DFT results

O2SnZn (space group P2_1/m, no. 11) by rev-vdW-DF2 -> ΔHf -1.3 eV atom⁻¹
magnesium tin nitride (MgSnN2) (space group R-3m, no. 166) by WC -> elastic stiffness coefficient c33 321.8 GPa, elastic stiffness coefficient c44 99.80 GPa, Poisson's ratio (Hill) 0.193, longitudinal wave velocity of the polycrystalline aggregate 7.225 km/s, vt (polycrystal) 4.455 km/s, θD^el 647.3 K
BrCd2Sb (space group P3m1, no. 156), 4 GPa by PBE+D3(BJ) -> relative volume change -9.319 %
Be3CaO4 (space group I-42m, no. 121) by DFT (PBE) -> V/N 9 Å^3/atom
S6Sn2Zr (space group P-3m1, no. 164) by rev-vdW-DF2 -> a 3.676 Å, unit cell dimension c 17.57 Å, density 4.207 g cm⁻³, average distance from each atom to its closest neighbor 2.585 Å
PtSe6Sn2 (space group P-3m1, no. 164) by DFT (LDA) -> V/N 23 Å^3/atom
O7WZn4 (space group F-43m, no. 216) by DFT (LDA) -> ΔHf -1.9 eV atom⁻¹
antimony(III) iodide (SbI3), sheet, under an in-plane biaxial strain of +1.6% by HSE06@PBE -> valence band maximum below the vacuum level 6.7 eV
Ni2W3 (space group Immm) by DFT (PBEsol) -> ΔHf 0.1 eV atom⁻¹
Bi (space group Im-3m) by r2SCAN+SOC -> V/N 32 Å^3/atom [measured: Bi (R-3m): volume 34.99 Å³/atom (4 K, diffraction)]
MgHgS2 (space group R3m) by DFT (r2SCAN) (remark: without LO-TO splitting) -> ω_max(Γ) 333 cm^-1
IrPtGe2 (space group Pmc21), -3.6% biaxial strain in the (010) plane by DFT (r2SCAN) -> density of states N(E) averaged over approximately EF ± 0.2 eV 0.147 states/eV per atom
RbNa5S6 (space group Amm2), +3% biaxial strain in the (010) plane, other dimensions held by hybrid DFT (HSE06) -> calculated energy gap 2.0 eV
MoAl2 (space group P4/mmm), +0.75% biaxial strain in the (001) plane by PET-OMat-S (machine-learned potential) -> V/N 19 Å^3/atom
Ga3AlAs4 (space group P3m1), +1.5% biaxial strain in the (0001) plane, other dimensions held by optB88-vdW -> calculated energy gap 0.3 eV [measured: Ga0.75Al0.25As (alloy, F-43m): band gap 1.81 eV (film, 300 K, direct, reflectivity)]
Ba2CuSe3 (space group P-6) by DFT (PBEsol) -> density of states N(E) averaged over approximately EF ± 0.2 eV 0.934 states/eV per atom
OSW (space group Cmmm, no. 65), ε_[100] = +2%, uniaxial by DFT (PBEsol) -> maximum first-shell S–neighbour separation r_max 2.369 Å, average lateral strain -0.423 %
MoS3Sb (space group P3m1, no. 156) by DFT (PBE) -> density of states N(E) averaged over approximately EF ± 0.2 eV 0.502 states/eV per atom
Co3Fe2Ni3 (space group P4mm, no. 99), ε_biax = -1.5% in the (001) plane by DFT (PBEsol) -> density of states N(E) averaged over approximately EF ± 0.2 eV 0.853 states/eV per atom, spin polarization near the Fermi level -51.22 %, maximum site-projected spin moment 2.670 μ_B, total energy per atom referenced to zero strain 4.671 meV/atom, mean in-plane normal stress in the tension-positive convention -4.234 GPa
LuNi2Si2 (space group I4/mmm, no. 139), (001) in-plane biaxial strain of -3%, no out-of-plane cell relaxation by DFT (PBEsol) (remark: without LO-TO splitting) -> ω_max(Γ) 485 cm^-1
CdMgS4Zn2 (space group P3m1, no. 156), ε_biax = -2% in the (0001) plane by DFT (r2SCAN) -> calculated energy gap 2.2 eV
Al3As4In (space group Amm2, no. 38) by DFT (PBEsol) -> V/N 24 Å^3/atom
Al3GaN4 (space group Pm-3m, no. 221), ε_biax = +2.25% in the (001) plane by DFT (PBEsol) -> calculated energy gap 1.5 eV [measured: Al3GaN4 (alloy, P63mc): band gap 5.2 eV (film, doped, 295 K, photoluminescence)]
Cu2In2S3Se (space group C2, no. 5) by DFT (PBEsol) -> density 5.114 g cm⁻³, average distance from each atom to its closest neighbor 2.350 Å, a 12.49 Å, b lattice parameter 5.556 Å, unit cell dimension c 5.552 Å, β angle of the conventional unit cell 116.3 degrees
GeIr3PdSi3 (space group Pm, no. 6) by DFT (PBEsol) -> density 12.00 g cm⁻³, average distance from each atom to its closest neighbor 2.414 Å, a 5.498 Å, b lattice parameter 3.421 Å, unit cell dimension c 6.178 Å, β angle of the conventional unit cell 90.63 degrees
O4SiSn (space group C222_1, no. 20), ε_biax = +1% in the (001) plane by DFT (PBEsol) -> maximum first-shell O–neighbour separation r_max 1.645 Å
CdMgSc2V2 (space group Cmmm, no. 65), ε_biax = +0.8% in the (001) plane by MACE-MPA-0 (machine-learned potential) -> total energy per atom referenced to zero strain 0.627 meV/atom, mean in-plane normal stress in the tension-positive convention 0.630 GPa
In3N2P (space group P3m1, no. 156) by DFT (PBEsol) -> ΔHf 0.0 eV atom⁻¹
KLaO6Ti2 (space group P4/mmm, no. 123), ε_biax = -2.4% in the (001) plane by DFT (PBEsol) -> lowest zone-centre optic mode frequency (negative when imaginary) 89.46 cm^-1, direction-averaged optical dielectric constant 6.418, n∞ (orientational average) 2.533, ne − no -0.054
AgK2S4Sb (space group Fddd, no. 70) by DFT (PBE) -> me* 0.40 m₀
Na2OSb2Ti2 (space group I4/mmm, no. 139), (110) in-plane biaxial strain of +3.6%, no out-of-plane cell relaxation by DFT (PBE) -> average distance from each atom to its closest neighbor 2.638 Å, minimum distance from Sb to its nearest neighbors 2.930 Å, maximum first-shell Sb–neighbour separation r_max 3.655 Å
h-boron nitride by GW (G0W0@PBE) -> calculated energy gap 4.9 eV [measured: band gap 6.1 eV (h-BN)]